DFT results

Crystal, Symmetry, Case, Functional, Remark, Result, expt.
Ti₃CN₂, P3̄m1, "neutral vacancy on the Ti sublattice (next to 6 N), 24-site supercell", PBEsol, -, average outward displacement of the defect's nearest neighbors 0.073 Å; maximum host-atom displacement 0.073 Å, -
graphite (C), P6₃/mmc, "substitutional P (site 1 of 2), 1/36 substitution", rev-vdW-DF2, "doubtful: the moment doesn't fit the electron count, so bands are partly filled on this k-mesh", total spin magnetic moment of the cell 0.679 μB; largest on-site spin moment 0.073 μB, -
VNbTa₂O₁₀, Pm, -, revPBE, -, formation energy per atom -2.5 eV/atom, -
TaN, -, "(10-10) film, ~7 Å thick, outermost Ta replaced by Ru", revPBE, -, calculated band-gap energy 0.0 eV, -
NiPS₃, C2/m, -, r2SCAN, not the ground state, calculated band-gap energy 0.7 eV, band gap = 1.6 eV
NiCoFe₂(110) surface, Pmmm, 6.1 Å thick layer, LDA, doubtful: it includes the strain energy of another functional's geometry, γ_surf 3.1 J m⁻², -
In₂Cu(010) surface, C2/m, 6.9 Å thick layer, PBEsol, doubtful, DOS near EF (about ±0.2 eV) 0.426 states/eV per atom, -
HgPbTe₂, P3m1, "sheet, 1 monolayer", LDA, -, electron affinity (EA) 5.0 eV, -
rammelsbergite (NiAs₂), Pnnm, -, PET-OMat-S (machine-learned potential), -, cell volume per atom 17 A^3/atom, volume = 16.29 Å³/atom (diffraction)
TaS₂, R3̄m, "sheet, 3 ML", PBE, -, WF 5.2 eV, TaS2 (P63/mmc): work function = 5.6 eV
NbP(100) surface, I4₁md, 10.0 Å thick layer, PBE, -, WF 4.6 eV, -
Nb₃Se₂S₄, P1, "sheet, 2 ML", PBE+D3(BJ), -, cleavage energy 0.6 J m⁻², -
AlMg(101̄0) surface, R3̄m, 5.3 Å thick layer, PBE, -, DOS near EF (about ±0.2 eV) 0.434 states/eV per atom, -
CoRh, P6̄m2, -, WC, -, DOS near EF (about ±0.2 eV) 1.186 states/eV per atom; average Fermi velocity 3.409 10⁵ m/s; DOS spin polarization near EF -13.63 %; largest on-site spin moment 1.935 μB, -
PbAg, Pm3̄m, "neutral vacancy on the Pb sublattice, 32-site supercell, μ_Ag at the Ag-rich limit", PET-MAD-S 1.6 (machine-learned potential), -, formation energy 0.4 eV, -
ordered Ge₀.₂₅Si₀.₇₅O₂, Cmmm, "substitutional Al on the Si site (site 2 of 2), 1/6 substitution", PET-OMat-S (machine-learned potential), -, energy of substitution 0.9 eV, -